With r2SCAN meta-GGA, we obtain for AgBiO2 (R-3m) (remark: without LO-TO splitting) a maximum zone-center phonon frequency (no LO-TO splitting) of 550 cm⁻¹. With DFT (PBE), we obtain for Mg2Sn (#225) (at the lattice parameters of Mg2Pb) (remark: without LO-TO splitting) a maximum zone-center phonon frequency (no LO-TO splitting) of 194 cm⁻¹. As measured, unstrained Mg2Sn (antifluorite, Fm-3m) has a highest zone-centre phonon of 221 cm⁻¹ (ceramic, 300 K, Raman spectroscopy). Calculations on ZrTe2 (#164) with PBE+D3(BJ) (remark: without LO-TO splitting) yield a maximum zone-center phonon frequency (no LO-TO splitting) of 225 cm⁻¹. With rev-vdW-DF2, we obtain for PdCl2 (#12) (remark: without LO-TO splitting) a maximum zone-center phonon frequency (no LO-TO splitting) of 319 cm⁻¹. With GFN1-xTB (tight binding), we obtain for SnSi7 (R3) (at 1.5 GPa) (remark: without LO-TO splitting) a maximum zone-center phonon frequency (no LO-TO splitting) of 475 cm⁻¹. With PET-OMat-S (machine-learned potential), we obtain for NbMo (#65) (biaxial ε_∥ = +1.5%, (100) plane) (remark: without LO-TO splitting) a maximum zone-center phonon frequency (no LO-TO splitting) of 220 cm⁻¹. With DFT (PBE), we obtain for LiCaAgAl (#216) (external pressure of 5 GPa) (remark: without LO-TO splitting) a maximum zone-center phonon frequency (no LO-TO splitting) of 335 cm⁻¹. Calculations on zinc-blende BP (F-43m) with DFT (PBE) (remark: without LO-TO splitting) yield a maximum zone-center phonon frequency (no LO-TO splitting) of 799 cm⁻¹. When it is measured, the highest zone-centre phonon is 794 cm⁻¹ (zinc blende, 300 K, Raman scattering). With SevenNet-l3i5+D3(BJ) (machine-learned potential), we obtain for Cu2InGaO4 (#187) (remark: without LO-TO splitting) a maximum zone-center phonon frequency (no LO-TO splitting) of 711 cm⁻¹. Calculations on TaIrCo2 (#123) with DFT (PBEsol) (remark: without LO-TO splitting) yield a maximum zone-center phonon frequency (no LO-TO splitting) of 244 cm⁻¹. Calculations on L12 CuNi3 (external pressure of 6 GPa) with EAM (force field) (remark: without LO-TO splitting) yield a maximum zone-center phonon frequency (no LO-TO splitting) of 329 cm⁻¹. With r2SCAN meta-GGA, we obtain for calcite-type InBO3 (R-3c) (remark: without LO-TO splitting) a maximum zone-center phonon frequency (no LO-TO splitting) of 1239 cm⁻¹. Calculations on KLiTe (#129) (biaxial ε_∥ = +1%, (001) plane) with DFT (PBEsol) (remark: without LO-TO splitting) yield a maximum zone-center phonon frequency (no LO-TO splitting) of 343 cm⁻¹. Calculations on ordered AlSe0.75S0.25 (#156) (at the lattice parameters of Ga4Se3S) with PBE+D3(BJ) (remark: without LO-TO splitting) yield a maximum zone-center phonon frequency (no LO-TO splitting) of 465 cm⁻¹. Calculations on PtSi5C5Sn (#156) with SevenNet-l3i5 (machine-learned potential) (remark: without LO-TO splitting) yield a maximum zone-center phonon frequency (no LO-TO splitting) of 825 cm⁻¹. Calculations on W2MoO9 (Cmmm) with DFT (PBE) (remark: without LO-TO splitting) yield a maximum zone-center phonon frequency (no LO-TO splitting) of 951 cm⁻¹. With GFN1-xTB (tight binding), we obtain for IrCoNi2Si4 (#6) (remark: doubtful: it relaxed to a cell whose proportions differ from the given one's by over 8%; without LO-TO splitting) a maximum zone-center phonon frequency (no LO-TO splitting) of 370 cm⁻¹. Calculations on VSi (Cmmm) (on the lattice of TiSi) with PET-OMAD-S (machine-learned potential) (remark: without LO-TO splitting) yield a maximum zone-center phonon frequency (no LO-TO splitting) of 314 cm⁻¹. Calculations on TaN (#194) with r2SCAN meta-GGA (remark: without LO-TO splitting) yield a maximum zone-center phonon frequency (no LO-TO splitting) of 680 cm⁻¹. With r2SCAN meta-GGA, we obtain for fluorite-type CoSi2 (remark: without LO-TO splitting) a maximum zone-center phonon frequency (no LO-TO splitting) of 348 cm⁻¹. With Stillinger-Weber (force field), we obtain for wurtzite CdTe (P63mc) (remark: without LO-TO splitting) a maximum zone-center phonon frequency (no LO-TO splitting) of 204 cm⁻¹. Experimentally, CdTe (F-43m) has a highest zone-centre phonon of 141 cm⁻¹ (Raman scattering). With PET-OMAD-S (machine-learned potential), we obtain for Mg2ZnPAs (#156) (remark: without LO-TO splitting) a maximum zone-center phonon frequency (no LO-TO splitting) of 339 cm⁻¹. With DFT (PBEsol), we obtain for NaLi5P2 (P3m1) (-1% biaxial strain in the (0001) plane) (remark: without LO-TO splitting) a maximum zone-center phonon frequency (no LO-TO splitting) of 473 cm⁻¹. With MACE-MPA-0 (machine-learned potential), we obtain for B1 TiC (-2% axial strain in the [001] direction) (remark: without LO-TO splitting) a maximum zone-center phonon frequency (no LO-TO splitting) of 515 cm⁻¹. Calculations on Co3Pd2Ni3 (#6) with EAM (force field) (remark: without LO-TO splitting) yield a maximum zone-center phonon frequency (no LO-TO splitting) of 288 cm⁻¹. Calculations on a sheet of GaSe (+0.8% biaxial strain in its plane) with DFT (PBEsol) (remark: without LO-TO splitting) yield a maximum zone-center phonon frequency (no LO-TO splitting) of 309 cm⁻¹. Calculations on an ultrathin sheet of PtSe2 with DFT (PBE) (remark: without LO-TO splitting) yield a maximum zone-center phonon frequency (no LO-TO splitting) of 223 cm⁻¹. With PET-OMat-S (machine-learned potential), we obtain for Zr3TaSi8 (C222) (remark: without LO-TO splitting) a maximum zone-center phonon frequency (no LO-TO splitting) of 374 cm⁻¹. With DFT (PBE), we obtain for Cs2AuInBr6 (#139) (at the lattice parameters of Cs2AgInBr6) (remark: without LO-TO splitting) a maximum zone-center phonon frequency (no LO-TO splitting) of 196 cm⁻¹. With DFT (PBE), we obtain for Bi-I (external pressure of 4.5 GPa) (remark: without LO-TO splitting) a maximum zone-center phonon frequency (no LO-TO splitting) of 97 cm⁻¹. Measurements on Bi (rhombohedral, R-3m) at ambient pressure find a highest zone-centre phonon of 90 cm⁻¹ (single crystal, 300 K, Raman scattering). Calculations on tetragonal SnO with DFT-LDA (remark: without LO-TO splitting) yield a maximum zone-center phonon frequency (no LO-TO splitting) of 468 cm⁻¹. With PET-MAD-S 1.6 (machine-learned potential), we obtain for Ga2CS (#156) (biaxial ε_∥ = +1.2%, (10-10) plane) (remark: without LO-TO splitting) a maximum zone-center phonon frequency (no LO-TO splitting) of 632 cm⁻¹.